According to GFN1-xTB (tight binding), a neutral vacancy on the sulfur sublattice (site 2 of 3) in Mo2S3Se (space group Pmm2) (24 atoms per supercell) (remark: doubtful: it relaxed to a cell whose proportions differ from the given one's by over 8%) has a calculated widest gap in the density of states around E_F of 0.350 eV and a calculated HOMO-LUMO gap of 0.350 eV. Measurements on Mo2S3Se (alloy, P63/mmc) find an optical gap of 1.79 eV (1 layer, photoluminescence).

According to WC, selenium on the phosphorus site in Al4PAs3 (space group R3m) (substitution level 1/4) has a calculated widest gap in the density of states around E_F of 0.937 eV and a calculated HOMO-LUMO gap of 0.000 eV.